{"formula": "orthorhombic ZnHgSeTe", "sg": "#25", "xc": "DFT (PBE)", "lattice constant a [Å]": 4.354, "lattice constant b [Å]": 4.406, "lattice constant c [Å]": 6.247, "density [g/cm³]": 6.547, "mean distance to the nearest neighbour [Å]": 2.620, "shortest distance from Te to its first shell of neighbours [Å]": 2.668}
{"formula": "monoclinic AlGaV2Se8", "sg": "#5", "case": "+0.75% biaxial strain in the (001) plane", "xc": "DFT (PBEsol)", "lattice constant a [Å]": 7.767, "lattice constant b [Å]": 10.23, "lattice constant c [Å]": 7.674, "density [g/cm³]": 4.523, "mean distance to the nearest neighbour [Å]": 2.301, "shortest distance from Se to its first shell of neighbours [Å]": 2.277}
{"formula": "orthorhombic YInAl2N4", "sg": "#47", "case": "at 2.5 GPa", "xc": "DFT (PBEsol)", "lattice constant a [Å]": 3.169, "lattice constant b [Å]": 4.508, "lattice constant c [Å]": 6.245, "density [g/cm³]": 5.838, "mean distance to the nearest neighbour [Å]": 2.213, "shortest distance from Al to its first shell of neighbours [Å]": 2.208}
{"formula": "cubic Gd3Co6Ge2", "sg": "#229", "xc": "PBE+U", "lattice constant a [Å]": 8.875}
{"formula": "monoclinic ordered In0.5Al1.5O3", "sg": "#8", "case": "-1.5% biaxial strain in the (100) plane", "xc": "DFT (PBEsol)", "lattice constant a [Å]": 12.42, "lattice constant b [Å]": 3.001, "lattice constant c [Å]": 5.738, "density [g/cm³]": 4.633, "mean distance to the nearest neighbour [Å]": 1.813, "shortest distance from Al to its first shell of neighbours [Å]": 1.744}
{"formula": "Pd4Au3Ag2In3", "sg": "P-3m1", "case": "at 3 GPa", "xc": "r2SCAN meta-GGA", "lattice constant a [Å]": 4.567, "lattice constant c [Å]": 11.25, "density [g/cm³]": 12.88, "mean distance to the nearest neighbour [Å]": 2.755, "shortest distance from Au to its first shell of neighbours [Å]": 2.756, "longest distance from Au to its first shell of neighbours [Å]": 3.244}
{"formula": "AgAl", "sg": "P-6m2", "case": "+2.4% biaxial strain in the (0001) plane", "xc": "DFT (PBEsol)", "lattice constant a [Å]": 3.002, "lattice constant c [Å]": 4.275, "density [g/cm³]": 6.710, "mean distance to the nearest neighbour [Å]": 2.752, "shortest distance from Ag to its first shell of neighbours [Å]": 2.752, "longest distance from Ag to its first shell of neighbours [Å]": 3.002}
{"formula": "C54 TiSi2", "sg": "Fddd", "case": "-1% biaxial strain in the (001) plane", "xc": "DFT (PBE)", "lattice constant a [Å]": 4.758, "lattice constant b [Å]": 8.185, "lattice constant c [Å]": 8.578, "density [g/cm³]": 4.137, "mean distance to the nearest neighbour [Å]": 2.538, "shortest distance from Si to its first shell of neighbours [Å]": 2.530, "experiment": "TiSi2 (Fddd): a = 4.8, b = 8.268, c = 8.552 Å (diffraction, on the paper's own axes); unstrained TiSi2 (Fddd): density = 4.13 g/cm³ (pycnometry)"}
{"formula": "monoclinic In4O3", "sg": "#11", "xc": "PBE+D3(BJ)", "lattice constant a [Å]": 6.882, "lattice constant b [Å]": 3.261, "lattice constant c [Å]": 11.13, "density [g/cm³]": 6.991, "mean distance to the nearest neighbour [Å]": 2.265, "β of the conventional cell [°]": 105.2}
{"formula": "SnSi3O8", "sg": "C2", "case": "at 9 GPa", "xc": "DFT (PBEsol)", "lattice constant a [Å]": 6.408, "lattice constant b [Å]": 6.245, "lattice constant c [Å]": 6.752, "density [g/cm³]": 4.068, "mean distance to the nearest neighbour [Å]": 1.651, "shortest distance from Si to its first shell of neighbours [Å]": 1.612}
{"formula": "orthorhombic ordered Hf0.5Zr0.5N", "sg": "#51", "xc": "r2SCAN meta-GGA", "lattice constant a [Å]": 5.452, "lattice constant b [Å]": 3.160, "lattice constant c [Å]": 5.474, "density [g/cm³]": 10.49, "mean distance to the nearest neighbour [Å]": 2.276, "shortest distance from Zr to its first shell of neighbours [Å]": 2.276}
{"formula": "orthorhombic CsLaAl2Ge2", "sg": "#25", "xc": "DFT (PBE)", "lattice constant a [Å]": 4.343, "lattice constant b [Å]": 5.026, "lattice constant c [Å]": 7.674, "density [g/cm³]": 4.669, "mean distance to the nearest neighbour [Å]": 2.817}
{"formula": "Rb2Mn4O9", "sg": "P42/m", "xc": "PBE+U", "lattice constant a [Å]": 5.836, "lattice constant c [Å]": 14.54}
{"formula": "rhombohedral Li2Mn3TaO8", "sg": "#166", "xc": "PBE+U", "lattice constant a [Å]": 6.007, "lattice constant c [Å]": 15.28}
{"formula": "Sc2TiFe2Ge3", "sg": "Cmcm", "xc": "DFT (PBE)", "lattice constant a [Å]": 3.996, "lattice constant b [Å]": 10.06, "lattice constant c [Å]": 12.79}
{"formula": "monoclinic HfZr2O6", "sg": "#5", "case": "+1.2% uniaxial strain along [100]", "xc": "DFT (PBEsol)", "lattice constant a [Å]": 10.79, "lattice constant b [Å]": 6.170, "lattice constant c [Å]": 6.737, "density [g/cm³]": 3.382, "mean distance to the nearest neighbour [Å]": 1.946, "shortest distance from O to its first shell of neighbours [Å]": 1.939}
{"formula": "orthorhombic ordered Hf0.75Zr0.25O2", "sg": "#65", "case": "at 15 GPa", "xc": "r2SCAN meta-GGA", "lattice constant a [Å]": 7.022, "lattice constant b [Å]": 9.931, "lattice constant c [Å]": 3.511, "density [g/cm³]": 10.24, "mean distance to the nearest neighbour [Å]": 2.145, "shortest distance from Hf to its first shell of neighbours [Å]": 2.141}
{"formula": "tetragonal Ni2PtCuAl2", "sg": "#115", "xc": "DFT (PBEsol)", "lattice constant a [Å]": 4.130, "lattice constant c [Å]": 5.278, "density [g/cm³]": 7.931, "mean distance to the nearest neighbour [Å]": 2.416}
{"formula": "2H-WS2", "case": "-0.75% uniaxial strain along [11-20]", "xc": "r2SCAN+D3(BJ)", "lattice constant a [Å]": 3.165, "lattice constant c [Å]": 12.42, "density [g/cm³]": 7.675, "mean distance to the nearest neighbour [Å]": 2.400, "shortest distance from S to its first shell of neighbours [Å]": 2.400, "longest distance from S to its first shell of neighbours [Å]": 2.406, "experiment": "unstrained WS2 (hexagonal, P63/mmc): density = 7.5 g/cm³ (298 K); unstrained WS2 (tungstenite, P63/mmc): a = 3.18 Å"}
{"formula": "monoclinic ordered Sn0.375Ge0.625", "sg": "#6", "case": "-0.5% biaxial strain in the (001) plane", "xc": "r2SCAN meta-GGA", "lattice constant a [Å]": 7.351, "lattice constant b [Å]": 4.233, "lattice constant c [Å]": 7.437, "density [g/cm³]": 5.471, "mean distance to the nearest neighbour [Å]": 2.556, "shortest distance from Sn to its first shell of neighbours [Å]": 2.594}
{"formula": "orthorhombic Lu2Co3Ga9", "sg": "#63", "xc": "DFT (PBE)", "lattice constant a [Å]": 12.67, "lattice constant b [Å]": 7.343, "lattice constant c [Å]": 9.343}
{"formula": "hexagonal Ga2AlN3", "sg": "#186", "xc": "DFT (PBE)", "lattice constant a [Å]": 3.187, "lattice constant c [Å]": 15.53, "density [g/cm³]": 5.066, "mean distance to the nearest neighbour [Å]": 1.934}
{"formula": "orthorhombic CoCuGaSb", "sg": "#26", "case": "+1% biaxial strain in the (001) plane", "xc": "DFT (PBEsol)", "lattice constant a [Å]": 3.674, "lattice constant b [Å]": 5.922, "lattice constant c [Å]": 5.612, "density [g/cm³]": 8.539, "mean distance to the nearest neighbour [Å]": 2.436, "shortest distance from Ga to its first shell of neighbours [Å]": 2.358}
{"formula": "10H-ZnS", "sg": "#186", "case": "-1% uniaxial strain along [1-100]", "xc": "DFT (PBEsol)", "lattice constant a [Å]": 3.761, "lattice constant c [Å]": 31.00, "density [g/cm³]": 4.231, "mean distance to the nearest neighbour [Å]": 2.313, "shortest distance from S to its first shell of neighbours [Å]": 2.313, "longest distance from S to its first shell of neighbours [Å]": 2.321, "experiment": "unstrained ZnS (phase not stated): density = 4.1 g/cm³ (Ag-activated, small amount); unstrained ZnS (wurtzite 10H, P63mc): a = 3.824, c = 31.2 Å"}